Computed values

evGW0 predicts that ordered CsBr0.5Cl2.5 [No. 166] has a theoretical E_gap of 5.6 eV.

DFT (r2SCAN) predicts that CsSrBr3 [Pnma] has a theoretical density of 3.72 g cm⁻³, an E_hull (compound itself excluded from the hull) of -1 meV per atom and an E_coh per atom of 3.59 eV per atom.

r2SCAN+rVV10 gives alpha-ZnCl2 a volume per atom of 24 A^3/atom. Experiment gives ZnCl2 (P21/c) a volume of 25.10 Å³/atom (diffraction).

r2SCAN+rVV10 predicts that Li2Pb2Te3 [No. 166] has a theoretical density of 6.52 g cm⁻³, an E_hull (compound itself excluded from the hull) of 21 meV per atom and an E_coh per atom of 3.19 eV per atom.

r2SCAN+rVV10 predicts that MgIn2SnAs4 [No. 121] has a formation enthalpy of -0.4 eV per atom.

r2SCAN+rVV10 gives Mn2SnS4 [Cmmm] a highest hole effective mass in any crystal direction of 1.27 m_e, a splitting between the top two valence bands at the VBM of 0.18 eV, a closest approach in energy of the next band to the lowest conduction band in the vicinity of the CBM of 1.73 eV and a minimum energy spacing between the highest and second-highest valence bands near the band edge of 0.08 eV.

rev-vdW-DF2 gives NbO2(OCN) [No. 7] a volume per atom of 15 A^3/atom.

r2SCAN+rVV10 predicts that Cs2LiVCl6 [No. 225] has a formation enthalpy of -2.1 eV per atom.

DFT (r2SCAN) predicts that CaAuSb [No. 216] (temperature: 300) has a S (undoped, 300 K, both scattering models in agreement) of 0 uV/K.

DFT (r2SCAN) gives K2(HTeO3)2·H2O [No. 4] a volume per atom of 15 A^3/atom.

DFT (PBE) predicts that Ba3NTe [No. 194] has a formation enthalpy of -0.9 eV per atom.

r2SCAN+rVV10 gives ReTc5Sn2As12 [No. 36] a frequency of the lowest Γ-point optical mode of 79 1/cm and a wavenumber of the highest vibrational mode at the Brillouin zone center with TO–LO splitting of 328 1/cm.

r2SCAN+rVV10 predicts that LaAuSb [No. 194] has a volume per atom of 27 A^3/atom.

r2SCAN, from the Fermi surface gives YRuB2 [No. 62] an average plasma frequency of 2.14 eV.

DFT (r2SCAN) predicts that NdAu2Si2 [I4/mmm] has a theoretical density of 10.38 g cm⁻³, an E_hull (compound itself excluded from the hull) of -27 meV per atom and a DOS at the Fermi level of 0.23 per eV per atom.

DFT (r2SCAN) predicts that Ag4Hf3S8 [No. 212] has a magnetization M of 0.0 μB per atom.